DFT results

In experiments on InSe (layered, R3m), the electron affinity is 4.45 eV (few layers). With rSCAN, we obtain for a two-dimensional structure of epsilon-InSe (3L) an electron affinity of 4.67 eV. Calculations on a (010)-oriented ordered CdS0.5Se0.25Te0.25 surface (Cm) (4.3 Å slab) with r2SCAN yield an electron affinity of 3.48 eV.